GaZn3Ni3Sb [Amm2] by r2SCAN meta-GGA → calculated VBM–CBM gap 0.00 eV
Au5HI4 [I4/mmm] by PBE+D3(BJ) → crystal density 8.130 g/cc, mean NN distance 2.301 angstrom, a 11.90 angstrom
yttrium orthoniobate [P-4m2], at 15 GPa by vdW-DF (remark: doubtful) → m_e* 0.62 m₀
lanthanum orthotantalate [Cmc21] by DFT-LDA → volume 13.1 Å3/atom; vs experimental value: volume = 13.61 Å³/atom (diffraction)
GaScYN3 [P3m1] by DFT (PBE) → volume 12.0 Å3/atom
TiSO5 [Pnma], +1.5% shear strain between [100] and [001] by DFT (PBE) → mean NN distance 1.571 angstrom, min. Ti–1NN distance 1.795 angstrom, longest Ti bond length in the first coordination shell 2.161 angstrom
K5NaS3 [P-62m] by r2SCAN meta-GGA → m_e* 0.35 m₀
GeSiO4 [P21/c], +2.4% biaxial strain in the (010) plane by DFT (PBE) → longest Si bond length in the first coordination shell 1.874 angstrom, out-of-plane strain normal to (010) -2.228 %
Al6ZrBa [P4/mmm] by PET-OMat-S (machine-learned potential) → C44 43.19 GPa
magnesium tin nitride [P3m1], -0.8% biaxial strain in the (11-20) plane by DFT (PBE) → strain energy 1.285 meV atom⁻¹, average in-plane normal stress (+ tensile, − compressive) -1.680 GPa
tungsten monocarbide [P63mc], on the lattice of WN by DFT (PBEsol) (remark: doubtful) → electronic DOS in a window of about ±0.2 eV centered on the Fermi energy 0.232 states/eV per atom
Hg4SSeTe2 [P3m1] by MACE-MPA-0 (machine-learned potential) → heat of formation -0.16 eV atom⁻¹
Li2BiNbO6 [P4/m] by r2SCAN meta-GGA (remark: doubtful) → calculated VBM–CBM gap 0.30 eV
Mo4S5Se3 [Pm], -2.4% biaxial strain in the (001) plane by GFN1-xTB (tight binding) (remark: doubtful: it relaxed to a cell whose proportions differ from the given one's by over 8%) → strain energy 12.13 meV atom⁻¹, average in-plane normal stress (+ tensile, − compressive) -4.497 GPa
HgCd6Te7 [R3m], +1.5% uniaxial strain along [0001] by DFT (PBE) → volume 36.7 Å3/atom
In2Ag [C2/m] by DFT (PBEsol) → heat of formation 0.00 eV atom⁻¹
Be2Ta [Fd-3m], at 3 GPa by PW91 → electronic DOS in a window of about ±0.2 eV centered on the Fermi energy 0.646 states/eV per atom
CoFe2Mn [Immm] by PW91 → magnetization M 1.93 μ_B/atom
Zn2SeTe [P3m1] by DFT (PBEsol) (remark: without LO-TO splitting) → highest Γ-point phonon frequency 214 cm^-1
Mg2GeSiO6 [R3] by DFT (PBEsol) → harmonic average of the effective mass of holes over crystal directions 2.182 m₀
Zr2CSn MAX phase [P63/mmc], +1.5% biaxial strain in the (0001) plane by revTPSS → electronic DOS in a window of about ±0.2 eV centered on the Fermi energy 0.380 states/eV per atom
Al9WTaTi [Fmm2] by DFT (PBE) → volume 15.6 Å3/atom
Bi2TeI [R-3m], -3.6% biaxial strain in the (0001) plane, other dimensions held by PET-MAD-S 1.6+D3(BJ) (machine-learned potential) → strain energy 20.16 meV atom⁻¹, average in-plane normal stress (+ tensile, − compressive) -2.564 GPa
InThTe [P4/nmm] by DFT (PBEsol) → volume 28.4 Å3/atom